Computed values

- HfFe5S6 (P-31m): HSE06 hybrid DFT (remark: not the ground state) magnetic moment per atom 0.50 μB per atom
- tetragonal Mg₄IrCu (No. 97), at 5 GPa: DFT (PBEsol) mean atomic volume 16.8 Å³ per atom
- ZnTe (F-43m): DD-r2SCANH calculated Eg 2.50 eV; vs observed: band gap 2.2 eV (approximate)
- rhombohedral Na₂PbSnCl₆ (No. 146): HSE06 hybrid DFT mean atomic volume 29.7 Å³ per atom
- rhombohedral MgYPdAg (No. 160), with the lattice vectors of MgLaPdAg: r2SCAN meta-GGA basal-plane ρe-ph at 300 K 16.94 μΩ-cm, c-axis ρe-ph at 300 K 42.25 μΩ-cm, electron-phonon coupling strength λ 0.482, mean free path le of conduction electrons at 300 K 6.184 nm
- Li2CdSnTe2Se2 (Fmm2): DFT-LDA hole conductivity effective mass (directional harmonic mean) 0.262 m0, highest Γ-point phonon frequency of the simulation cell 415.0 1/cm, alloy formation enthalpy from the I4̄2m parent compounds Li₂CdSnTe₄ and Li₂CdSnSe₄ 9.041 meV per atom
- TiFe2Co2Au (Imm2), +2% biaxial strain in the (001) plane, other dimensions held: EAM (force field) ΔE vs. the undeformed cell 12.83 meV per atom, average in-plane stress (tensile positive) 7.402 GPa
- hexagonal YOs (No. 194): DFT-LDA lowest optical phonon frequency at Γ (imaginary shown as negative) 94.10 1/cm
- orthorhombic MgSiO₃ (No. 72), +2.25% [001]/[010] shear strain: DFT (PBEsol) (remark: without LO-TO splitting) ω_max(Γ) 1093 1/cm; vs observed: unstrained MgSiO3 (R-3): highest zone-centre phonon 802 cm⁻¹ (powder, 293 K, Raman spectroscopy)
- C49 ZrSi₂: PET-OMat-S (machine-learned potential) lowest optical phonon frequency at Γ (imaginary shown as negative) 148.8 1/cm
- monoclinic Cs₂AcLaSe₂S₂ (No. 10): DFT-LDA calculated Eg 2.14 eV
- monoclinic Al₂Se₃ (No. 9), (001) in-plane biaxial strain of +2%: HSE06 hybrid DFT calculated Eg^dir 2.901 eV, ΔE vs. the undeformed cell 3.463 meV per atom, average in-plane stress (tensile positive) 1.031 GPa; vs observed: unstrained Al2Se3 (α, monoclinic, Cc): band gap 3.1 eV